Simulation summary

KAg2SbS4 (space group I-42m) was studied in B3LYP, where its volume equals 28 Å³/atom. Experiment gives it a volume of 25.01 Å³/atom (diffraction).